Computed values

1. Ga2InP3 (P3m1), -2.25% biaxial strain in the (0001) plane: r²SCAN V/N 21.3 Å^3/atom
2. CrN (chromium nitride) (I4/mmm): PBE V/N 8.9 Å^3/atom [experiment: CrN (Fm-3m): volume = 8.92 Å³/atom (diffraction)]
3. Ti-Cu-Al compound Ti2CuAl (P4/mmm), -1% isotropic strain within the (001) plane: r²SCAN V/N 14.9 Å^3/atom
4. BiTl2SbTe4 (C2/m), uniaxial strain ∥ [100]: +1.5%: PET-OMat-S (machine-learned potential) V/N 36.0 Å^3/atom
5. TiMoGe (P-62m): PET-OMat-S (machine-learned potential) V/N 15.9 Å^3/atom
6. Sc-In compound Sc2In (P6_3/mmc), -2.4% isotropic strain within the (10-10) plane: r²SCAN V/N 22.4 Å^3/atom
7. CuAu-ordered GaInP2 (P-4m2), -1% isotropic strain within the (001) plane: PET-OMat-S (machine-learned potential) V/N 23.3 Å^3/atom
8. MgNiO2 (R-3m), +2.4% biaxial strain in the (0001) plane: PBEsol V/N 9.3 Å^3/atom
9. CaLi4B2O6 (Pnnm), +1.5% isotropic strain within the (100) plane: PBE V/N 10.4 Å^3/atom
10. lead tin niobium oxide Pb3SnNb2O9 (P-3m1): SevenNet-l3i5 (machine-learned potential) V/N 16.0 Å^3/atom
11. GaInSeTe (Ima2), -3.6% isotropic strain within the (001) plane: PET-OMat-S (machine-learned potential) V/N 28.9 Å^3/atom
12. barium titanium tin oxide Ba3Ti2SnO9 (Pmm2), uniaxial strain ∥ [010]: +4.5%: MACE-MPA-0 (machine-learned potential) V/N 14.1 Å^3/atom
13. fcc palladium, at a pressure of 7.5 GPa: PET-MAD-S 1.6 (machine-learned potential) V/N 14.3 Å^3/atom [experiment: Pd (Fm-3m) at ambient pressure: volume = 14.71 Å³/atom (diffraction)]
14. rubidium palladium selenide Rb2Pd3Se4 (Fddd): RPBE V/N 31.5 Å^3/atom
15. mercury scandium sulfide HgSc2S4 (P-42m): PET-OMAD-S+D3(BJ) (machine-learned potential) V/N 23.9 Å^3/atom
16. Ti-Ta-Ir-Co compound TiTa2IrCo8 (Cm), -2% isotropic strain within the (001) plane: PET-OMat-S (machine-learned potential) V/N 11.9 Å^3/atom
17. Ta-W-Mo compound Ta2WMo2 (Fmmm), uniaxial strain ∥ [001]: -0.8%: EAM (force field) V/N 16.4 Å^3/atom
18. cobalt silver germanide CoAgGe2 (Pmn2_1): MACE-MPA-0 (machine-learned potential) V/N 16.8 Å^3/atom
19. Al2In3As2Sb3 (Imm2), -0.75% isotropic strain within the (001) plane: PBE V/N 30.7 Å^3/atom
20. Tl-Bi compound TlBi (Pm-3m): PBEsol V/N 29.4 Å^3/atom
21. BaSrTi2O6 (P4/mmm), P4/mmm order with 67% unlike pairs: PBE (remark: doubtful: the cells may differ in a second way, such as a distortion that only some of them made, so their differences needn't come from the stated change) V/N 12.7 Å^3/atom
22. gallium aluminum oxide GaAlO3 (R3m), -1.6% isotropic strain within the (11-20) plane: PBE V/N 9.7 Å^3/atom
23. Ag-Cu-Al compound AgCu2Al6 (P2/m): r²SCAN V/N 17.1 Å^3/atom
24. titanium cobalt germanide Ti4Co7Ge6 (Im-3m), at a pressure of 6 GPa: PET-OMat-S (machine-learned potential) V/N 12.8 Å^3/atom